Simulation summary

Al6CrGeO11(OH)3 (P1) by r²SCAN+U => crystallographic density Dx 4.25 g/cm³, energy relative to the most stable decomposition products 44 meV atom⁻¹
Ca7Mn3F20 (P2/m) by r²SCAN+U => largest local moment 4.42 μB, magnetisation μ0M 0.00 T, energy advantage of parallel spin alignment over the best alternative arrangement -2 meV per magnetic atom
LuSbSe3 (Pnma) by r²SCAN+rVV10 => ΔEf -1.1 eV per atom
CsNbF3 (Pm-3m) by r²SCAN => crystallographic density Dx 5.34 g/cm³, energy relative to the most stable decomposition products 320 meV atom⁻¹, E_coh per atom 4.58 eV per atom
half-Heusler NbIrGe (F-43m) by r²SCAN => volume per atom 18 Å³ per atom; vs experiment: NbIrGe (Pnma): volume = 15.52 Å³/atom (diffraction)
Cs2PtBrCl4 (P4/mmm) by HSEsol => volume per atom 34 Å³ per atom
RbNaTe (P63/mmc) by r²SCAN => volume per atom 38 Å³ per atom
CsTlBa2I6 (R3) by GGA-PBE => ΔEf -1.5 eV per atom
NaNbCl6 (P21) by r²SCAN+rVV10 => calculated energy gap 2.5 eV
LiTi2V2O6 (C2), element: Li by the filling of voids (a learned potential's choice of filling) => incorporated Li content x (atoms/f.u.) 1
NaFe2F6 (P2) by r²SCAN+U => volume per atom 12 Å³ per atom
K3Bi2Cl9 (P321) by r²SCAN+rVV10 => calculated energy gap 3.6 eV
C2NS2Br3 (Cm) by r²SCAN+D4 => crystallographic density Dx 2.79 g/cm³, energy relative to the most stable decomposition products 258 meV atom⁻¹
Th(TeO3)2 (P21/c) by r²SCAN => crystallographic density Dx 6.61 g/cm³, energy relative to the most stable decomposition products -32 meV atom⁻¹, E_coh per atom 5.19 eV per atom; vs experiment: Th(TeO3)2 (cubic): density = 5.95 g/cm³ (X-ray density, powder X-ray diffraction)
MnPtAl (P63/mmc) by r²SCAN (remark: metallic, and in good metals electrons carry most of the heat) => mean sound velocity (Debye average) 2.54 km s⁻¹, fastest elastic wave speed in any crystal direction 5.23 km s⁻¹, slowest speed of sound in any crystal direction 1.78 km s⁻¹, acoustic impedance Z (polycrystal) 48.3 MRayl, Cahill–Watson–Pohl κL,min at T = 300 K 0.78 W m⁻¹ K⁻¹
Fe2Ge3As3 (C2) by r²SCAN => calculated lowest direct bandgap 0.43 eV
VCoGa8 (Pm-3m) by r²SCAN => volume per atom 17 Å³ per atom
CeOsB2 (Pnma) by r²SCAN => magnetic moment 0.0 μ_B/atom
Na2ZnTiO4 (C2221) by HSE => magnetic moment 0.0 μ_B/atom
RbTl3S4 (P4/mcc) by r²SCAN+rVV10 => bulk modulus B 30 GPa
Sr4Ni2O3(PO4)2 (R-3m) by r²SCAN => crystallographic density Dx 4.92 g/cm³, energy relative to the most stable decomposition products 71 meV atom⁻¹, E_coh per atom 5.52 eV per atom
KLu3O5 (Cmcm) by GGA-PBE => crystallographic density Dx 7.99 g/cm³, energy relative to the most stable decomposition products 85 meV atom⁻¹, E_coh per atom 6.31 eV per atom
FeS2O6F2 (P1) by r²SCAN+U => calculated lowest direct bandgap 3.46 eV
Co2Sc3F15 (Amm2) by r²SCAN+U => volume per atom 16 Å³ per atom